Computed values

Calculations on niobium silicide (Nb2Si) [I4/mcm] with r2SCAN meta-GGA yield a theoretical VBM–CBM gap of 0.0 eV.
Calculations on lead bismuth thorium nitride (PbBiTh4N4) [Cmme] with HSE06 hybrid DFT yield a theoretical VBM–CBM gap of 0.0 eV.
With r2SCAN meta-GGA, we obtain for the La-Mg-Ag compound La2MgAg [Fm-3m] a theoretical VBM–CBM gap of 0.0 eV.
With GW (G₀W₀@r2SCAN), we obtain for NaPF6 [R-3] (start: r²SCAN) a theoretical VBM–CBM gap of 13.7 eV.
With r2SCAN meta-GGA, we obtain for Sr2CuO2I [R-3m] a theoretical VBM–CBM gap of 2.8 eV.
With HSE06 hybrid DFT, we obtain for PtIBr [P21/c] a theoretical VBM–CBM gap of 2.3 eV.
With DD-r2SCANH with spin-orbit coupling, we obtain for cesium lead tantalum oxide (Cs2PbTa2O7) [Fmm2] a theoretical VBM–CBM gap of 4.8 eV.
Calculations on Cu3PO4 [R3c] with HSE06 hybrid DFT yield a theoretical VBM–CBM gap of 2.6 eV.
With r2SCAN meta-GGA, we obtain for sodium rhodium hydride (NaRhH6) [Amm2] a theoretical VBM–CBM gap of 0.9 eV.
With HSE06 hybrid DFT, we obtain for potassium lithium uranium oxide (K2Li4UO6) [P-3m1] a theoretical VBM–CBM gap of 4.0 eV.
Calculations on cadmium zirconium oxide (CdZrO3) [Pnma] with HSE06 hybrid DFT yield a theoretical VBM–CBM gap of 4.2 eV.
With HSE06 hybrid DFT, we obtain for potassium lanthanum telluride (KLaTe2) [R-3m] a theoretical VBM–CBM gap of 2.2 eV.
With r2SCAN+D4, we obtain for Pt2C2O2Cl3 [P1] (no spin) a theoretical VBM–CBM gap of 1.4 eV.
With r2SCAN+rVV10, we obtain for rubidium vanadium oxide (Rb4V2O7) [C2/m] a theoretical VBM–CBM gap of 3.9 eV.
With r2SCAN meta-GGA, we obtain for the W-Fe-Al compound WFe4Al3 [Im-3m] a theoretical VBM–CBM gap of 0.0 eV.
Calculations on NaGdF4 [I41/amd] with DFT (PBE) yield a theoretical VBM–CBM gap of 4.3 eV.
With DFT (PBE), we obtain for the Pt-Cu-Al compound Pt4CuAl3 [Cmmm] a theoretical VBM–CBM gap of 0.0 eV.
Calculations on neodymium iron nickel boride (NdFeNi3B) [Cmmm] with r2SCAN meta-GGA (remark: 4f levels left out) yield a theoretical VBM–CBM gap of 0.0 eV.
Calculations on ytterbium copper arsenide (YbCuAs) [P-62m] with r2SCAN meta-GGA yield a theoretical VBM–CBM gap of 0.0 eV.
Calculations on lead magnesium fluoride (Pb2MgF6) [Aea2] with DFT (PBE) yield a theoretical VBM–CBM gap of 4.7 eV.
Calculations on SrSeO3 [Pnma] with HSE06 hybrid DFT yield a theoretical VBM–CBM gap of 5.3 eV.
Calculations on double perovskite Ba2MgMoO6 with r2SCAN+rVV10 yield a theoretical VBM–CBM gap of 2.5 eV. When it is measured, the band gap is 2.7 eV (powder, diffuse reflectance).
With HSE06 hybrid DFT, we obtain for thallium copper bromide (TlCuBr4) [P4/m] a theoretical VBM–CBM gap of 0.4 eV.
With HSE06 hybrid DFT, we obtain for cesium tin iodide (Cs2SnI4) [Cmce] a theoretical VBM–CBM gap of 1.3 eV.
With r2SCANh, we obtain for Ba2ZnMoO6 [Fm-3m] a theoretical VBM–CBM gap of 3.4 eV.
Calculations on AgBiSBr2 [Cmcm] with HSE06 hybrid DFT yield a theoretical VBM–CBM gap of 1.4 eV.
With r2SCAN meta-GGA, we obtain for Lu2CdO4 [Fd-3m] a theoretical VBM–CBM gap of 2.5 eV.
With HSE06 hybrid DFT, we obtain for orthorhombic CsAgCl2 a theoretical VBM–CBM gap of 3.8 eV. As measured, it has an optical gap of 4.38 eV (powder, indirect, microcrystals grown with NaCl additive (Na/Ag = 0.5), Tauc plot).
With HSE06 hybrid DFT, we obtain for AgZnPS4 [I-4] a theoretical VBM–CBM gap of 3.6 eV. When AgZnPS4 (Pna21) is measured, the band gap is 2.76 eV (powder, optical gap).
With HSE06 hybrid DFT, we obtain for strontium zinc oxide (SrZnO2) [I-42d] a theoretical VBM–CBM gap of 3.6 eV. Measurements on SrZnO2 (Pnma) find a band gap of 3.95 eV (nanostructure, optical absorption edge).
Calculations on Sm2MnRu2RhSi4 [C222] with r2SCAN meta-GGA (remark: 4f levels left out) yield a theoretical VBM–CBM gap of 0.0 eV.
Calculations on Li3Al2H8(BH4) [P1] with DD-RSH-CAM yield a theoretical VBM–CBM gap of 9.2 eV.